formula & symmetry & case & method & remark & top optical phonon [cm⁻¹] & lab value \\
\hline
V2Cu3 & I4/mmm & - & MACE-MPA-0 (machine-learned potential) & without LO-TO splitting & 234 & - \\
CaBi2S4 & #166 & - & PET-MAD-S 1.6+D3(BJ) (machine-learned potential) & without LO-TO splitting & 284 & - \\
Li2HgGeS3Se & #8 & - & PET-OMAD-S (machine-learned potential) & without LO-TO splitting & 394 & - \\
WV2Ge2Si4 & #12 & - & PET-MAD-S 1.6 (machine-learned potential) & without LO-TO splitting & 423 & - \\
Y2W & #139 & at 4 GPa & DFT-PBEsol & doubtful: it relaxed to a cell whose proportions differ from the given one's by over 8%; without LO-TO splitting & 179 & - \\
Ba2FeH6 & Fm-3m & - & DFT-PBEsol & without LO-TO splitting & 1623 & - \\
HgCdSeTe & R3m & - & DFT (r2SCAN) & without LO-TO splitting & 173 & - \\
AuH & #186 & - & DFT-PBEsol & without LO-TO splitting & 728 & - \\
WAg3 & Pm-3m & - & SevenNet-0 (machine-learned potential) & without LO-TO splitting & 168 & - \\
C4H3N3 & #7 & at 3 GPa & PET-OMat-S+D3(BJ) (machine-learned potential) & without LO-TO splitting & 3209 & - \\
MnPt4Ni4 & #139 & - & PET-OMat-S (machine-learned potential) & without LO-TO splitting & 239 & - \\
TaNbTi4Mo2 & #115 & - & PET-OMat-S (machine-learned potential) & without LO-TO splitting & 224 & - \\
CdO (cadmium oxide) & #225 & +2.25% uniaxial strain along [001] & DFT (LDA) & without LO-TO splitting & 290 & unstrained CdO (rocksalt, Fm-3m): highest zone-centre phonon 262 cm⁻¹ (infrared measurements) \\
gray arsenic & #166 & +1% uniaxial strain along [1-100] & r2SCAN+D3(BJ) & without LO-TO splitting & 260 & unstrained As (A7, R-3m): highest zone-centre phonon 257 cm⁻¹ (A1g mode, approximate, Raman spectroscopy) \\
FeCo6Ga3 & #11 & - & MACE-MPA-0 (machine-learned potential) & without LO-TO splitting & 261 & - \\
In3GaAsSb3 & #6 & - & PET-MAD-S 1.6 (machine-learned potential) & without LO-TO splitting & 227 & - \\
CaNi2Pd2In6 & Amm2 & - & DFT-PBEsol & without LO-TO splitting & 195 & - \\
PuS (plutonium monosulfide) & #221 & - & DFT-PBEsol & without LO-TO splitting & 181 & - \\
Ba2PbTiO6 & #225 & +3% biaxial strain in the (001) plane, other dimensions held & DFT-PBEsol & without LO-TO splitting & 666 & - \\
GeSc2S4 & #12 & - & PET-MAD-S 1.6 (machine-learned potential) & without LO-TO splitting & 324 & - \\
AgCu7 & #187 & - & GFN1-xTB (tight binding) & without LO-TO splitting & 236 & - \\
C8H10 & #61 & - & DFT (LDA) & without LO-TO splitting & 3350 & - \\
C7H10O5 & #4 & at 1.5 GPa & r2SCAN+D3(BJ) & without LO-TO splitting & 3295 & - \\
Ag3In2 & #164 & - & PET-OMat-S (machine-learned potential) & without LO-TO splitting & 167 & - \\
MnPt2Ni5 & #65 & - & MACE-MPA-0 (machine-learned potential) & without LO-TO splitting & 251 & - \\
NaH (sodium hydride) & #186 & on the lattice of AgH & DFT-PBEsol & without LO-TO splitting & 1219 & unstrained NaH (Fm-3m): highest zone-centre phonon 500.3 cm⁻¹ (powder, zone-centre TO phonon) \\
rock-salt yttrium monoselenide & #225 & at 4.5 GPa & DFT (r2SCAN) & without LO-TO splitting & 226 & - \\
WMo3S6Se2 & #44 & - & GFN1-xTB (tight binding) & doubtful: it relaxed to a cell whose proportions differ from the given one's by over 8%; without LO-TO splitting & 403 & - \\
Nb3TiC2N2 & P3m1 & - & PET-OMat-S (machine-learned potential) & without LO-TO splitting & 706 & - \\
Ti2MnRh2NiGa2 & P-4m2 & - & PET-OMat-S (machine-learned potential) & without LO-TO splitting & 293 & - \\
Mo3NbAl2N2 & #156 & - & PET-MAD-S 1.6 (machine-learned potential) & without LO-TO splitting & 566 & - \\
ZnPb2SnS4 & C2/m & - & DFT-PBEsol & without LO-TO splitting & 256 & - \\